compound; space group; case; experiment; theory; remark; result
C2H2BClF3N; P-1; 0.5 GPa; -; r²SCAN+D3(BJ); -; "longest center-to-vertex distance in the N coordination polyhedron 1.142 Å; ΔV/V -3.348 %"
Ta2Mn3Al; P4/mmm; biaxially strained by -1.2% in the (110) plane; -; rMS-RPBEl; -; volume 13.4 Å3/atom
In4PAsSb2; Aem2; -; -; r2SCAN meta-GGA; -; configurational energy (I-42m ordering taken as zero) -14.83 meV per atom
YGaO3; Pm-3m; -; -; vdW-DF-C09; -; K_0 194 GPa
AgCuBi; I4/mmm; ε_[100] = -2.4%, uniaxial; -; r2SCAN meta-GGA; -; volume 20.0 Å3/atom
V4GaGeC2; P-6m2; -; -; TM; doubtful: it includes the strain energy of another functional's geometry; formation energy from the elements -0.61 eV atom⁻¹
Hf3NbCN3; Amm2; -; -; PET-OMat-S (machine-learned potential); -; softest optical mode frequency at q = 0 (negative if unstable) 87.83 cm⁻¹
potassium cobalt trifluoride (KCoF3); P4/mmm; uniaxial ε_[001] = +1.5%, ε_⊥ = 0; -; r2SCAN meta-GGA; -; magnetic moment per atom 0.00 μB/atom
Ga5B3N7Sb; P3m1; -; -; rVV10; -; softest optical mode frequency at q = 0 (negative if unstable) 23.94 cm⁻¹
1T-titanium(IV) selenide; -; -; band gap = 0.08 eV (1T, normal state (1x1x1), 300 K, ARPES); LDA+SOC; -; theoretical E_gap 0.00 eV
Pu2SOBr2; P-4m2; -; -; DFT (PBEsol); -; volume 22.8 Å3/atom
Y6N5F; C2/m; biaxially strained by -1% in the (001) plane; -; PET-MAD-S 1.6 (machine-learned potential); -; "strain-induced change in total energy 2.729 meV per atom; mean biaxial stress (tension positive) -3.109 GPa"
FrCs3H4O4; P1; P1 configuration, 40% heteroatomic pairs; -; HSE06 hybrid DFT; -; volume 19.8 Å3/atom
lanthanum sesquitelluride (La2Te3); Fddd; -; La2Te3 (I-43d): formation enthalpy = -187.5 kcal/mol (298 K); r2SCAN meta-GGA; doubtful: it includes the strain energy of another functional's geometry; formation energy from the elements -1.82 eV atom⁻¹
Pt4Zn3Al; I4/mmm; -; -; DFT (PBEsol); -; "D(E) averaged from about 0.2 eV below to about 0.2 eV above E_F 0.213 states/eV per atom; Hill shear modulus 80.57 GPa; polycrystalline Young's modulus (Hill) 213.7 GPa; C11 295.5 GPa; C12 165.2 GPa; C13 163.8 GPa"
C7H3F2N; P2_1/m; 4 GPa; -; PET-OMAD-S+D3(BJ) (machine-learned potential); -; softest optical mode frequency at q = 0 (negative if unstable) 35.27 cm⁻¹